Simulation summary

When a (100)-oriented surface of BiCa₂F [#129] (11.6 Å film) is calculated with r2SCAN, the calculated lowest direct band-gap energy E_dir is 0.990 eV.
Experiment gives bulk BiSb3Te6 (alloy, R-3m) a band gap of 0.17 eV (FTIR absorption edge). We ran HISS on the (010) surface of BiSb3Te6 [P21/m] (6.4 Å film) and found that its calculated lowest direct band-gap energy E_dir is 0.467 eV.
When a (100)-oriented surface of BeCN₂ [#119] (14.8 Å film) is calculated with HISS, the calculated lowest direct band-gap energy E_dir is 6.080 eV.
When LaS2 [Pnma] is calculated with PBEsol, the calculated lowest direct band-gap energy E_dir is 0.813 eV.
When a (112̄0)-oriented surface of Al₂In₃P₃Sb₂ [#160] (4.2 Å film) is calculated with r2SCAN, the calculated lowest direct band-gap energy E_dir is 1.996 eV.
Measurements on bulk TiO2 (anatase, I41/amd) find a smallest direct gap of 3.5 eV. When the (110) surface of anatase TiO2 [I41/amd] (4.0 Å film) is calculated with HSE06, the calculated lowest direct band-gap energy E_dir is 3.443 eV.
When NbHfAlO₆ [#102] is calculated with HSE06, the calculated lowest direct band-gap energy E_dir is 4.063 eV.
We ran HSE12s on a (112̄0)-oriented surface of RbBrF₂ [#166] (6.8 Å film) and found that its calculated lowest direct band-gap energy E_dir is 4.890 eV.
We ran HSE06 on a (100)-oriented surface of Ca₂AsH [#129] (10.9 Å film) and found that its calculated lowest direct band-gap energy E_dir is 2.038 eV.
When the (010) surface of MgCd2ZnO4 [C2/m] (6.3 Å film) is calculated with HSE06, the calculated lowest direct band-gap energy E_dir is 1.444 eV.
When SnTaNbO6 [Cm] is calculated with HSEsol, the calculated lowest direct band-gap energy E_dir is 3.824 eV.
When a sheet of Bi₂S₂Se [#166] (2 layers) is calculated with HSE06+D3, the calculated lowest direct band-gap energy E_dir is 1.621 eV.
When HgAgRbSe₂ [#12] is calculated with r2SCAN, the calculated lowest direct band-gap energy E_dir is 0.345 eV.
When GaS₂ [#2] is calculated with HSE06+D3, the calculated lowest direct band-gap energy E_dir is 2.160 eV and the hole effective mass (harmonic mean over directions) is 2.637 m0.
We ran r2SCAN on a (101̄0)-oriented surface of β-SrCN₂ (4.6 Å film) and found that its calculated lowest direct band-gap energy E_dir is 2.221 eV.
When the (010) surface of CdHgZn2Te4 [Cm] (4.4 Å film) is calculated with HSE12, the calculated lowest direct band-gap energy E_dir is 3.270 eV.
We ran HSE06 on ThTlTe2Br [P21/m] and found that its calculated lowest direct band-gap energy E_dir is 2.080 eV.
When a (100)-oriented surface of Zn₂CdTe₃ [#36] (13.1 Å film) is calculated with HSE06, the calculated lowest direct band-gap energy E_dir is 2.518 eV.
We ran r2SCAN on a (010)-oriented surface of PbCdAsP [#9] (4.3 Å film) and found that its calculated lowest direct band-gap energy E_dir is 1.300 eV.
We ran HISS on SnPbSe₂ [#65] and found that its calculated lowest direct band-gap energy E_dir is 0.228 eV.
When a (100)-oriented surface of CaSr₂BaSb₂O [#107] (9.9 Å film) is calculated with HSE06, the calculated lowest direct band-gap energy E_dir is 0.784 eV.
When a (010) film of BeZnS2 (about 12 Å thick ({10-10} on the underlying hexagonal axes), with Se for the outermost S) is calculated with HSE06, the calculated lowest direct band-gap energy E_dir is 3.807 eV.
We ran rVV10 on a sheet of PtSnTiSe₆ [#149] (2 layers) and found that its calculated lowest direct band-gap energy E_dir is 0.522 eV.
We ran HSE06+D3 on a sheet of ScPoBr [Pmmn] (2 layers) and found that its calculated lowest direct band-gap energy E_dir is 1.097 eV.
When a (110) film of Cs2NaScH6 (about 9 Å thick) is calculated with HSEsol, the calculated lowest direct band-gap energy E_dir is 3.912 eV.
When a sheet of Sn₃O₄ [#14] (1 layer) is calculated with HSE06+D3, the calculated lowest direct band-gap energy E_dir is 3.729 eV.
We ran HSEsol on a (100)-oriented surface of Hg₂Cd₃S₃Se₂ [#5] (4.7 Å film) and found that its calculated lowest direct band-gap energy E_dir is 3.149 eV.
When a sheet of ZrTeSe₄ [#10] (1 layer) is calculated with HSE06+D3, the calculated lowest direct band-gap energy E_dir is 1.492 eV.
We ran HISS on the (100) surface of InGa4P4Sb [Imm2] (4.0 Å film) and found that its calculated lowest direct band-gap energy E_dir is 2.488 eV.
When a (001)-oriented surface of PbCaBa [#129] (8.4 Å film) is calculated with HSE06, the calculated lowest direct band-gap energy E_dir is 0.594 eV.
We ran r2SCAN on a (010)-oriented surface of Al₂Ga₃As₃Sb₂ [#8] (4.1 Å film) and found that its calculated lowest direct band-gap energy E_dir is 1.898 eV.
In experiments on bulk CsBr (CsCl type, Pm-3m), the band gap is 7.3 eV (mostly low-temperature values). We ran r2SCAN on a (101̄0)-oriented surface of CsBr [#194] (12.9 Å film) and found that its calculated lowest direct band-gap energy E_dir is 4.531 eV.